1. WMoN2 (Cc), -3% biaxial strain in the (001) plane: r²SCAN lattice constant a 5.568 Å, lattice constant b 9.738 Å, lattice constant c 5.787 Å, density 13.03 g/cm³, mean distance to the nearest neighbour 2.143 Å, shortest distance from N to its first shell of neighbours 2.130 Å
2. Li2NbTaO6 (R-3), R-3 order with 0% unlike pairs: SevenNet-l3i5 (machine-learned potential) volume 11.7 Å³ per atom
3. InNbC2 (P63mc): PBEsol+SOC hole mass (harmonic mean over directions) 0.630 m_e
4. BeS2 (Cccm, orthorhombic), +4.5% biaxial strain in (001), no Poisson relaxation: GGA-PBEsol (remark: doubtful) static dielectric constant 9.4
5. Cu4In3AlO8 (P2/m, monoclinic), at a pressure of 6 GPa: GGA-PBEsol (remark: doubtful) hole mass (harmonic mean over directions) 1.419 m_e
6. BaAg2As2 (I4/mmm), +1.5% uniaxial strain along [100]: GGA-PBEsol lattice constant c 11.13 Å, density 7.330 g/cm³, mean distance to the nearest neighbour 2.816 Å, shortest distance from As to its first shell of neighbours 2.621 Å, longest distance from As to its first shell of neighbours 2.709 Å, mean transverse strain -0.443 %; vs expt.: unstrained BaAg2As2 (I4/mmm): a = 4.603, c = 10.867 Å (single crystal, 295 K, single-crystal and powder X-ray diffraction)
7. MgCd5S6 (P3m1, trigonal), lattice parameters set to MgCd5Se6 values: GGA-PBEsol (remark: without LO-TO splitting) highest zone-center phonon 306 cm⁻¹
8. Ge3N4 (P63/m), at 20 GPa: PET-MAD-S 1.6 (machine-learned potential) volume 11.3 Å³ per atom
9. SnPb3SSe2Te (Pmm2, orthorhombic): HSE (remark: doubtful: it includes the strain energy of another functional's geometry) energy relative to the Pmmm order 9.730 meV/atom
10. double perovskite Ba2LiOsO6: HSE calculated band gap 0.00 eV
11. Au4PO4I (C2/m): r²SCAN volume 17.1 Å³ per atom
12. CuGaC2O6 (R-3, rhombohedral): GGA-PBEsol elastic constant C33 120.0 GPa, elastic constant C44 9.07 GPa
13. Pd3Ni3Mn2N2 (P4mm, tetragonal), under uniaxial strain of -1.6% in the [001] direction: GGA-PBE mean transverse strain 0.526 %
14. KLaSn2O6 (P4/mmm, tetragonal), under uniaxial strain of -1% in the [001] direction: GGA-PBEsol mean transverse strain 0.248 %
15. Ga3TeSe2 (Cm), -3.6% biaxial strain in the (001) plane: PBE+D3(BJ) lattice constant a 15.70 Å, lattice constant b 3.748 Å, lattice constant c 12.04 Å, density 5.516 g/cm³, mean distance to the nearest neighbour 2.469 Å, shortest distance from Ga to its first shell of neighbours 2.411 Å
16. ScInN2 (P4/mmm, tetragonal): GW (G0W0 from PBE) calculated band gap 0.80 eV